HSE06 hybrid DFT gives Sn4S7Te (space group R3m) a calculated electronic band gap of 1.14 eV.
r2SCAN meta-GGA predicts that Cs₂PdH₄ (space group P4₂/mnm) (uniaxial strain ε = +2.4% along [001]) has a unit-cell parameter a of 6.162 Å, a c lattice constant of 9.137 Å, a ρ of 3.602 g/cm³, an average nearest-neighbour interatomic distance of 2.076 Å, a shortest H nearest-neighbour distance of 1.648 Å and a distance from hydrogen to the furthest atom in its first coordination sphere of 1.650 Å.
PET-OMat-S (machine-learned potential) predicts that Mg₂ScZrAu₂Ag₂ (space group P4̄m2) has a single-crystal elastic constant C44 of 41.07 GPa, a ν_VRH of 0.365, a polycrystalline longitudinal sound velocity of 3.814 km/s, a polycrystalline transverse sound velocity of 1.757 km/s and a θD from the mean sound velocity of 220.8 K.
PET-OMat-S (machine-learned potential) gives YZn₂Al (space group Amm2) a softest optical mode frequency at q = 0 (negative if unstable) of 74.61 cm^-1.
r2SCAN0 predicts that Na₃AgCl₃Br (space group Pm3̄m) has a V/N of 22.7 Å³/atom.
GW (G₀W₀@HSE06) predicts that BaAl₂SiSe₆ (space group P1) (+2.4% biaxial strain in (010), no Poisson relaxation) has a calculated electronic band gap of 4.23 eV.
LC-ωPBE predicts that PbS2 (space group Pnnm) (on the lattice of PbSe2) has a calculated electronic band gap of 5.97 eV.
HSE06 hybrid DFT gives KMgAsCl₆ (space group P312) a calculated electronic band gap of 4.51 eV.
PET-MAD-S 1.6 (machine-learned potential) predicts that Ba4GeS5 (space group I4) has a V/N of 31.2 Å³/atom.
HSE12s gives FeSi-type CoSi (uniaxial strain ε = -1.2% along [110]) a strain-induced change in total energy of 1.318 meV/atom and a σ_uniaxial (tensile > 0) of -4.066 GPa.
PET-OMat-S (machine-learned potential) gives δ′-NbN (+1% biaxial strain in (112̄0), no Poisson relaxation) a softest optical mode frequency at q = 0 (negative if unstable) of 174.0 cm^-1.
Measurements on AgAlSe2 (I-42d) find a band gap of 2.55 eV. DSH gives AgAlSe₂ (space group R3̄m) a calculated electronic band gap of 1.96 eV.